{"compound": "Zr2RhCu", "space_group": "P21/m", "system": "(100) surface", "method": "r2SCAN", "ΔE_H2O* (r2SCAN) [eV]": -1.00, "ΔE_NH3* (r2SCAN) [eV]": -1.20, "E_ads(H2O) − E_ads(NH3) (r2SCAN) [eV]": 0.201}
{"compound": "orthorhombic cobalt monophosphide", "method": "PBEsol", "shear modulus G [GPa]": 121, "Young's modulus [GPa]": 308}
{"compound": "Sr2Sc2Sn2O", "space_group": "I4/mmm", "method": "r2SCAN+rVV10", "bulk modulus K [GPa]": 58}
{"compound": "Sr5Ta4O15", "space_group": "P-3c1, no. 165", "method": "HSE06", "calculated minimum vertical gap between the valence and conduction bands [eV]": 4.67, "calculated SOC-corrected band gap [eV]": 4.57, "experimental value": "Sr5Ta4O15 (P-3m1): band gap = 4.75 eV (powder); Sr5Ta4O15 (hexagonal, P-3m1): band gap = 4.75 eV (powder)"}